Calculated properties

Within DFT (PBE), Li2HfWO6 (space group C2, no. 5) is found to have an a-axis length of 5.120 Å, a b-axis length of 9.790 Å, a lattice constant c of 5.130 Å, a calculated density of 6.220 g cm⁻³, an average nearest-neighbour interatomic distance of 1.979 Å and a lattice parameter β (conventional cell) of 101.4 deg. Ga3Sb2As (space group P3m1, no. 156) (-0.75% biaxial strain in the (0001) plane) was studied in DFT (PBEsol), where its a-axis length equals 4.196 Å, its lattice constant c equals 10.39 Å, its calculated density equals 5.528 g cm⁻³, its average nearest-neighbour interatomic distance equals 2.545 Å, its shortest center-to-vertex distance in the As coordination polyhedron equals 2.465 Å and its distance from arsenic to the furthest atom in its first coordination sphere equals 2.536 Å. Within DFT (PBEsol), NaLaTi2O6 (space group P4/mmm, no. 123) (-0.8% uniaxial strain along [110]) is found to have an a-axis length of 3.839 Å, a lattice constant c of 7.810 Å, a calculated density of 5.101 g cm⁻³, an average nearest-neighbour interatomic distance of 2.073 Å, a shortest center-to-vertex distance in the Na coordination polyhedron of 2.701 Å and a distance from sodium to the furthest atom in its first coordination sphere of 2.839 Å. Within DFT (PBE), W5Re12Mn12 (space group R3m) is found to have an a-axis length of 13.16 Å and a lattice constant c of 8.050 Å. Within DFT (PBEsol), Sc2V2NiCu (space group P4/mmm) is found to have an a-axis length of 2.947 Å, a lattice constant c of 10.35 Å, a calculated density of 5.803 g cm⁻³ and an average nearest-neighbour interatomic distance of 2.647 Å. Within DFT (PBEsol), Mo2N (space group I4_1/amd, no. 141) (+3% biaxial strain in the (001) plane) is found to have an a-axis length of 4.342 Å, a lattice constant c of 7.717 Å, a calculated density of 9.400 g cm⁻³, an average nearest-neighbour interatomic distance of 2.049 Å, a shortest center-to-vertex distance in the N coordination polyhedron of 2.049 Å and a distance from nitrogen to the furthest atom in its first coordination sphere of 2.174 Å. When unstrained Mo2N (β, tetragonal, I41/amd) is measured, a = 4.204 Å and the density is 9.3 g/cm³. Pr2CN2O2 (space group P-3m1) (+0.75% uniaxial strain along [11-20]) was studied in DFT (PBEsol), where its a-axis length equals 3.854 Å, its lattice constant c equals 8.202 Å, its calculated density equals 5.542 g cm⁻³, its average nearest-neighbour interatomic distance equals 1.851 Å, its shortest center-to-vertex distance in the Pr coordination polyhedron equals 2.312 Å and its distance from praseodymium to the furthest atom in its first coordination sphere equals 2.319 Å. As measured, unstrained Pr2CN2O2 (P-3m1) has a = 3.914, c = 8.332 Å (powder X-ray diffraction). wurtzite GaP (space group P63mc) (+0.75% biaxial strain in the (0001) plane) was studied in DFT (PBE), where its a-axis length equals 3.909 Å, its lattice constant c equals 6.376 Å, its calculated density equals 3.962 g cm⁻³, its average nearest-neighbour interatomic distance equals 2.393 Å, its shortest center-to-vertex distance in the Ga coordination polyhedron equals 2.393 Å and its distance from gallium to the furthest atom in its first coordination sphere equals 2.394 Å. In the lab, GaP (P63mc) shows a = 3.842, c = 6.335 Å (nanostructure, synchrotron X-ray diffraction). In the lab, unstrained GaP (cubic -43m, F-43m) shows a density of 4130 kg/m³. Within DFT (PBEsol), WMoO6 (space group P4cc) is found to have an a-axis length of 5.200 Å, a lattice constant c of 7.974 Å, a calculated density of 5.789 g cm⁻³, an average nearest-neighbour interatomic distance of 1.812 Å, a shortest center-to-vertex distance in the O coordination polyhedron of 1.713 Å and a distance from oxygen to the furthest atom in its first coordination sphere of 1.896 Å. Ho8Nd4Mn5Bi (space group Immm, no. 71) was studied in DFT (PBE), where its a-axis length equals 9.623 Å, its b-axis length equals 9.815 Å and its lattice constant c equals 9.945 Å. Within DFT (PBEsol), Co4NiSi10 (space group Immm, no. 71) is found to have an a-axis length of 3.761 Å, a b-axis length of 5.319 Å, a lattice constant c of 18.82 Å, a calculated density of 5.074 g cm⁻³, an average nearest-neighbour interatomic distance of 2.290 Å and a shortest center-to-vertex distance in the Si coordination polyhedron of 2.281 Å. SrPbTi2O6 (space group P4/mmm, no. 123) was studied in r2SCAN meta-GGA, where its a-axis length equals 3.925 Å, its lattice constant c equals 7.858 Å, its calculated density equals 6.673 g cm⁻³, its average nearest-neighbour interatomic distance equals 2.121 Å, its shortest center-to-vertex distance in the Pb coordination polyhedron equals 2.776 Å and its distance from lead to the furthest atom in its first coordination sphere equals 2.803 Å. Within DFT (PBE), LiBeSb (space group P6_3/mmc, no. 194) is found to have an a-axis length of 4.118 Å, a lattice constant c of 8.017 Å, a calculated density of 3.885 g cm⁻³ and an average nearest-neighbour interatomic distance of 2.621 Å. Within DFT (PBEsol), Co4B3 (space group C2/c, no. 15) (-1.5% uniaxial strain along [010]) is found to have an a-axis length of 6.276 Å, a b-axis length of 4.772 Å, a lattice constant c of 7.614 Å, a calculated density of 7.967 g cm⁻³, an average nearest-neighbour interatomic distance of 1.944 Å and a shortest center-to-vertex distance in the B coordination polyhedron of 1.861 Å. Within PBE+U, Ca4Cr6WO16 (space group C2, no. 5) is found to have an a-axis length of 13.09 Å, a b-axis length of 10.44 Å, a lattice constant c of 9.283 Å and a lattice parameter β (conventional cell) of 134.1 deg. CdZnP2S6 (space group C2, no. 5) (-2% biaxial strain in the (001) plane) was studied in PBE+D3(BJ), where its a-axis length equals 5.936 Å, its b-axis length equals 10.28 Å, its lattice constant c equals 6.758 Å, its calculated density equals 3.632 g cm⁻³, its average nearest-neighbour interatomic distance equals 2.141 Å and its shortest center-to-vertex distance in the Zn coordination polyhedron equals 2.530 Å. Within rVV10, CrNbS4 (space group P-6m2) (at 8 GPa) (remark: doubtful) is found to have an a-axis length of 3.165 Å, a lattice constant c of 11.35 Å, a calculated density of 4.607 g cm⁻³, an average nearest-neighbour interatomic distance of 2.384 Å, a shortest center-to-vertex distance in the Nb coordination polyhedron of 2.447 Å and a distance from niobium to the furthest atom in its first coordination sphere of 2.447 Å. Within DFT (PBEsol), Ga2AlN2As (space group P3m1, no. 156) is found to have an a-axis length of 3.349 Å, a lattice constant c of 8.733 Å, a calculated density of 5.273 g cm⁻³, an average nearest-neighbour interatomic distance of 2.010 Å, a shortest center-to-vertex distance in the N coordination polyhedron of 1.905 Å and a distance from nitrogen to the furthest atom in its first coordination sphere of 2.016 Å. Within DFT (PBEsol), epsilon-TaN (space group P-62m, no. 189) (+1% biaxial strain in the (0001) plane) is found to have an a-axis length of 5.236 Å, a lattice constant c of 2.884 Å, a calculated density of 14.19 g cm⁻³, an average nearest-neighbour interatomic distance of 2.089 Å, a shortest center-to-vertex distance in the N coordination polyhedron of 2.052 Å and a distance from nitrogen to the furthest atom in its first coordination sphere of 2.164 Å. When unstrained TaN (hexagonal, P-62m) is measured, the density is 14.36 g/cm³ (theoretical density). When unstrained TaN (ε, hexagonal, P-62m) is measured, a = 5.191, c = 2.906 Å. Within DFT (PBE), γ-TeO2 (space group P212121) is found to have an a-axis length of 4.476 Å, a b-axis length of 5.111 Å, a lattice constant c of 8.820 Å, a calculated density of 5.253 g cm⁻³, an average nearest-neighbour interatomic distance of 1.899 Å and a shortest center-to-vertex distance in the O coordination polyhedron of 1.881 Å. Measurements on TeO2 (P212121) find a = 4.343 Å (single crystal, 296 K, single-crystal X-ray diffraction, on the paper's own axes). Measurements on TeO2 (paratellurite, P41212) find a density of 5.99 g/cm³ (298 K). Within DFT (PBE), VRuO4 (space group Cmmm, no. 65) is found to have an a-axis length of 6.580 Å, a b-axis length of 6.673 Å, a lattice constant c of 2.799 Å, a calculated density of 5.837 g cm⁻³, an average nearest-neighbour interatomic distance of 1.923 Å and a shortest center-to-vertex distance in the V coordination polyhedron of 1.909 Å. MgCuZn4O6 (space group P3m1, no. 156) (at 8 GPa) was studied in DFT (PBE), where its a-axis length equals 3.223 Å, its lattice constant c equals 15.48 Å, its calculated density equals 5.313 g cm⁻³, its average nearest-neighbour interatomic distance equals 1.954 Å, its shortest center-to-vertex distance in the Mg coordination polyhedron equals 1.941 Å and its distance from magnesium to the furthest atom in its first coordination sphere equals 1.962 Å. Lu2FeB2C2 (space group Ibam) was studied in DFT (PBE), where its a-axis length equals 7.648 Å, its b-axis length equals 9.645 Å and its lattice constant c equals 5.044 Å. Within r2SCAN meta-GGA, Ti3Nb2VN6 (space group Amm2, no. 38) (-1.5% biaxial strain in the (001) plane) is found to have an a-axis length of 5.200 Å, a b-axis length of 2.879 Å, a lattice constant c of 15.30 Å, a calculated density of 6.730 g cm⁻³, an average nearest-neighbour interatomic distance of 2.107 Å and a shortest center-to-vertex distance in the V coordination polyhedron of 2.081 Å.